Experimentally, Al0.5Ga1.5O3 (alloy, monoclinic beta, C2/m) has a band gap of 5.15 eV (film, XPS energy loss onset).
Task: estimate the hybrid DFT (HSE06) result for the gallium aluminum oxide Ga$_3$AlO$_6$ (P$\bar{1}$, triclinic).
Answer: calculated E$_g$ (direct) 4.66 eV, calculated electronic band gap E$_g$ with SOC included 4.63 eV, crystallographic density D$_x$ 5.416 g/cm3 and energy above the lowest-energy combination of other phases 2 meV atom⁻¹

Task: estimate the PBEsol+DMFT at 600 K with a fixed double counting result for the tungsten manganese boride W$_3$Mn$_3$B$_4$ (Amm2, orthorhombic).
Answer: magnetic-ion share of the DMFT DOS at the gap edge where that share is smaller (0 if gapless or if a wide band sets the gap) 0.00 % and site-averaged persistent magnetic moment μ_Mn in DMFT 1.59 Bohr magnetons

Task: estimate the DFT (r2SCAN) result for Sc$_5$Al intermetallic (P2$_1$/m, monoclinic).
Answer: site magnetic moment (max.) 0.39 Bohr magnetons, magnetisation μ$_{0M}$ 0.20 T, magnitude of the spin polarization at the Fermi level 6 % and E(lowest non-FM order) − E(FM) 4 meV per magnetic atom

Task: estimate the DFT (r2SCAN) result for alpha-CsSO2F (Pnma).
Answer: shear modulus 6 GPa and Young's modulus 16 GPa

Task: estimate the a photovoltaic cell's simulation (drift-diffusion, with HSE06's gap and AMSET on r²SCAN's bands) result for ZnSiAsP (I2$_1$2$_1$2$_1$, orthorhombic).
Answer: PCE under a 520 nm laser 9.6 %, fill factor under 520 nm laser illumination 72 %, short-circuit responsivity under a 520 nm laser 118 mA/W and open-circuit photovoltage under laser excitation at 520 nm 1.14 V

Task: estimate the r²SCAN+rVV10 result for Cd$_2$HgSe$_2$S(010) (Cmc2$_1$, orthorhombic).
Answer: surface energy σ 0.39 J/m2

Task: estimate the r²SCANh result for the chromium titanium oxide CrTiO$_4$ (I4$_1$md, tetragonal).
Answer: calculated electronic band gap 0.77 eV

Task: estimate the r²SCAN+rVV10 result for Zn$_2$GeSiP$_4$(102) (I$\bar{4}$, tetragonal).
Answer: surface energy σ 1.13 J/m2

Task: estimate the DFT (r2SCAN) result for the zirconium cobalt silicide ZrCoSi (Pnma, orthorhombic).
Answer: crystallographic density D$_x$ 6.68 g/cm3, energy above the lowest-energy combination of other phases -37 meV atom⁻¹, cohesive energy 5.84 eV atom⁻¹ and density of states at the Fermi energy 0.45 per eV per atom

Task: estimate the DFT (r2SCAN) result for the strontium rhodium hydride SrRh$_2$H$_7$ (I4/mmm, tetragonal).
Answer: compression modulus 33 GPa

Q: What does DFT (r2SCAN) give for the (103) surface of lanthanum nickel aluminum silicide La$_2$Ni$_4$AlSi$_3$ (P4mm, tetragonal) (non-spin-polarized)?
A: The surface energy σ is 1.29 J/m2.

In the lab, SnTe (Fm-3m) shows a formation enthalpy of -61.3 kJ/mol (298 K).
Task: estimate the r²SCAN+rVV10 result for the tin telluride SnTe (Pnma, orthorhombic).
Answer: formation energy per atom -0.27 eV atom⁻¹

Task: estimate the revTPSS result for the calcium germanide CaGe (Cmcm, orthorhombic).
Answer: crystallographic density D$_x$ 3.84 g/cm3 and density of states at the Fermi energy 0.43 per eV per atom

Q: What does DFT (r2SCAN) give for Ba$_2$NF (R$\bar{3}$m, rhombohedral)?
A: The calculated electronic band gap is 1.20 eV.

Task: estimate the DFT (HSE06) result for CoAl2O4 (Fd-3m) (start: HSE06).
Answer: HSE06 starting-point band gap for G0W0 5.11 eV

Task: estimate the hybrid DFT (HSE06) result for the lithium cadmium vanadium fluoride LiCdVF$_6$ (P$\bar{3}$1c, trigonal).
Answer: formation energy per atom -2.98 eV atom⁻¹